## RbFe2S3 [Cmcm]
r2SCAN results
V/N: 24.2 A^3/atom
experiment: volume = 23.52 Å³/atom (diffraction)

## Th4Sb3 [I-43d]
r2SCAN+rVV10 results
total magnetic moment per atom: 0.26 μB per atom

## SrSiO3 (strontium metasilicate) [Cm, No. 8]
r2SCAN results
V/N: 14.8 A^3/atom
experiment: SrSiO3 (C2/c): volume = 14.87 Å³/atom (293 K, diffraction)

## graţianite (Bi2MnS4)
HSE06 results
calculated bandgap energy: 1.83 eV

## LaPtSi [P-6m2, No. 187]
r2SCAN results
formation energy: -1.22 eV per atom

## Sr2FeSbO6 [I4/m, No. 87]
r2SCAN+U results
crystal density: 5.98 g/cc
decomposition energy ΔEd (compound minus competing phases): -41 meV/atom

## YPtSi [P6_3/mmc, No. 194]
PBE results
total magnetic moment per atom: 0.00 μB per atom

## RbRuO3 [Fd-3m, No. 227]
r2SCAN results
largest site-resolved magnetic moment: 1.35 μ_B
magnetization: 0.00 T
E(lowest non-FM order) − E(FM): -114 meV per magnetic atom

## AgSbS2 [R3]
r2SCAN+rVV10 results
V/N: 26.0 A^3/atom
experiment: AgSbS2 (C2/c): volume = 23.17 Å³/atom (diffraction)

## CdI2-type iron dibromide
r2SCAN+rVV10 results
calculated smallest valence-to-conduction band separation at the same k-point: 0.79 eV

## Cs2NaInF6 [Fm-3m, No. 225]
r2SCAN results
crystal density: 4.90 g/cc
E_coh per atom: 4.03 eV per atom
experiment: density = 4.87 g/cm³ (K2NaCrF6 type, X-ray density)

## BeB2S4 [I-42m, No. 121]
HSEsol results
formation energy: -0.64 eV per atom

## SmCo3B2 [P6/mmm, No. 191], spin-paired calculation
PBE results
V/N: 11.1 A^3/atom
experiment: SmCo3B2 (P6/mmm): volume = 11.29 Å³/atom (diffraction)

## LiSc2Al9 [P4/mmm, No. 123]
PBE results
V/N: 17.0 A^3/atom

## MnSnF4 [I41md]
a study of an altermagnet's splitting in HSE06 (with PBE+U's k-mesh correction) results
average altermagnetic spin splitting (HSE06): 0.068 eV

## NiTa3Te4 [C2/m]
r2SCAN+rVV10 results
formation energy: -0.33 eV per atom

## LiLaNi4Si3 [Cmcm, No. 63]
r2SCAN results
formation energy: -0.63 eV per atom

## BaNiSi2O6 [C2/c, No. 15]
r2SCAN+U results
largest site-resolved magnetic moment: 1.73 μ_B
magnetization: 0.00 T
E(lowest non-FM order) − E(FM): -1 meV per magnetic atom

## Ba2TaO3N [Immm, No. 71]
HSE06 results
formation energy: -2.52 eV per atom

## YRe4B4 [P4_2/nmc, No. 137]
r2SCAN results
crystal density: 13.34 g/cc
decomposition energy ΔEd (compound minus competing phases): 238 meV/atom
E_coh per atom: 6.78 eV per atom
density of states at the Fermi level: 0.62 per eV per atom

## ThAuAs2 [I4/mmm, No. 139]
r2SCAN results
formation energy: -0.86 eV per atom

## TlPdBr3 [R-3c, No. 167]
r2SCAN+rVV10 results
formation energy: -0.62 eV per atom

## MnPtI6 [R-3]
r2SCAN+U+rVV10 results
V/N: 33.1 A^3/atom

## RbGeICl2 [Cm]
r2SCAN results
total magnetic moment per atom: 0.00 μB per atom

## Zn2GaHf2N5 [R3m, No. 160]
r2SCAN+rVV10 results
V/N: 11.8 A^3/atom

## BaZnO2 (barium zinc oxide) [P3_121, No. 152]
HSE06 results
V/N: 16.8 A^3/atom
experiment: volume = 16.84 Å³/atom (diffraction)

## BaV3S6 [P-1, No. 2]
r2SCAN results
formation energy: -1.43 eV per atom

## Ac2NiMnO6 [R-3, No. 148]
r2SCAN results
V/N: 12.1 A^3/atom

## BiMnO3 [Pnma]
r2SCAN+U results
largest site-resolved magnetic moment: 3.41 μ_B
magnetization: 0.77 T
E(lowest non-FM order) − E(FM): 22 meV per magnetic atom
experiment: BiMnO3 (monoclinic perovskite, C2): ordered moment = 3.2 μB (for Mn, 20 K, neutron powder diffraction); BiMnO3 (monoclinic perovskite, C2/c): saturation moment per atom = 0.72 μB

## Mg3Zr4In13 [P4/m]
r2SCAN results
crystal density: 7.21 g/cc
decomposition energy ΔEd (compound minus competing phases): 30 meV/atom
E_coh per atom: 3.22 eV per atom
density of states at the Fermi level: 0.43 per eV per atom

## Tl4CaTe3 [I4/mcm, No. 140]
r2SCAN+rVV10 results
V/N: 31.8 A^3/atom

## NaWF6 [Immm, No. 71]
r2SCAN+U results
calculated smallest valence-to-conduction band separation at the same k-point: 1.90 eV